AlYBi₂O₆ (P4/mmm, no. 123); DFT-PBEsol; density 7.934 g/cm³; mean distance to the nearest neighbour 2.099 Å; lattice constant a 4.099 Å; lattice constant c 7.847 Å; mean distance from the Y site to its 6 nearest neighbours 2.089 Å
ZnV3O7 (R-3); PBE+U; energy of formation -2.29 eV per atom
LaScO3 (P3m1), on the lattice of LaLuO3; PBE0; theoretical smallest direct gap 6.029 eV [observed: unstrained LaScO3 (Pnma): band gap 6.0 eV (onset of optical conductivity)]
beta-MoGe2 (I4/mmm), +2.4% shear strain between [100] and [001]; DFT-PBE; density of states within about 0.2 eV of the Fermi level 0.255 states/eV per atom; mean Fermi velocity 3.921 10⁵ m/s; energy relative to the unstrained cell 3.869 meV/atom; shear stress 3.361 GPa